Computed values

Compound	Space group	Case	Method	Remark	Result	observed
tetragonal Al₅N₃As₂	I-4m2, #119	-	vdW-DF	doubtful	N(E) within ~0.2 eV of E_F 0.029 states/eV per atom	-
rhombohedral cadmium tin diarsenide	R-3m, #166	-	DFT-LDA	-	N(E) within ~0.2 eV of E_F 0.542 states/eV per atom; average electron speed at the Fermi level 8.046 10⁵ m/s	-
rhombohedral InGaO₃	R-3, #148	(0001) surface, 14.0 Å film	HSE06@PBE	-	calculated minimum direct band gap 3.487 eV	bulk InGaO3 (β-Ga2O3 type, C2/m): band gap 3.3 eV (approximate)
rutile osmium(IV) oxide	-	Bi substitutional on Os, 1 in 8	PET-MAD-S 1.6 (machine-learned potential)	-	energy of substitution 0.67 eV	-
monoclinic In₂GaAsP₂	Cc, #9	(010) surface, 12.3 Å film	GGA-PBEsol	-	E_surf 0.67 J m⁻²	-
rhombohedral CoCu	R-3m, #166	-	EAM (force field)	-	bulk modulus 140 GPa	-
vacancy-ordered double perovskite cesium chlorostannate	-	(111) surface, 17.9 Å film	r²SCAN	-	ionisation energy 7.12 eV	-
rhombohedral SnGeSTe	R3m, #160	(11-20) surface, 6.2 Å film	HSE06@PBE	-	ionisation energy 4.69 eV	-
orthorhombic Si₄C₃Ge	Pmm2, #25	neutral Ge-on-Si antisite defect (next to 2 C), 32-atom cell	GGA-PBEsol	-	N(E) within ~0.4 eV of E_F 0.102 states/eV per atom	-
rhombohedral GaAl₃As₄	R3m, #160	(11-20) surface, 10.0 Å film	DFT-LDA	-	average distance from each atom to its closest neighbor 2.421 Å; height difference between the highest and lowest nuclei in the film 8.422 Å; minimum atomic pair distance r_min 2.401 Å	-
hexagonal WMoSe₂Te₂	P-6m2, #187	-	HSE06@PBE	-	calculated largest gap near E_F 0.841 eV; calculated E_gap (HOMO-LUMO) 0.841 eV	-
trigonal MgAlInTiN₄	P3m1, #156	-	GGA-PBEsol	-	m_e* 0.79 m0	-
rhombohedral GaAlO₃	R3c, #161	(11-20) surface, 9.9 Å film	HSE06@PBE	-	conduction band minimum below the vacuum level 4.62 eV	-
W2Se3S	Cm	-	HSE06@PBE	-	calculated energy band gap 1.31 eV	-
trigonal W₂Ta	P-3m1, #164	(10-10) surface, 7.9 Å film	PET-MAD-S 1.6 (machine-learned potential)	-	E_surf 3.57 J m⁻²	-
SrMg2N2	P-3m1	Sb substituting for Mg, 12.5% Sb	HSE	doubtful	total magnetic moment per cell 0.250 Bohr magnetons; largest on-site spin moment 0.064 Bohr magnetons	-
hexagonal RbSrCO₃F	P-6m2, #187	-	r2SCAN+D3(BJ)	-	V/N 16.4 A^3/atom	volume 16.65 Å³/atom (293 K, diffraction)
BaSeS	Cc	(010) surface, 7.4 Å film	GGA-PBE	-	average distance from each atom to its closest neighbor 2.582 Å; height difference between the highest and lowest nuclei in the film 5.659 Å; minimum atomic pair distance r_min 2.258 Å	-
Ti3VSi4	Pmmm	Mn substituting for Ti (site 2 of 3), 16.7% Mn	r²SCAN	doubtful	total magnetic moment per cell 2.277 Bohr magnetons	-
monoclinic Cs₅RbAu₂Ge₈	Pm, #6	-	GGA-PBEsol	-	m_e* 1.01 m0	-
tetragonal CdHgSe₂	P-4m2, #115	-	GGA-PBEsol	doubtful: it includes the strain energy of another functional's geometry	energy relative to the composition-weighted average of HgSe and CdSe in their F-43m forms 4.422 meV/atom	-
orthorhombic ZrTaSi₄	F222, #22	(110) surface, 8.5 Å film	PET-OMat-S (machine-learned potential)	-	E_surf 2.07 J m⁻²	-
rhombohedral Bi₂Te₂S	R3m, #160	2D slab, 1 layer	MACE-MPA-0+D3(BJ) (machine-learned potential)	-	energy of cleavage 0.42 J m⁻²	-
tetragonal RhPtPb₄	I422, #97	-	r²SCAN	-	N(E) within ~0.4 eV of E_F 0.530 states/eV per atom	-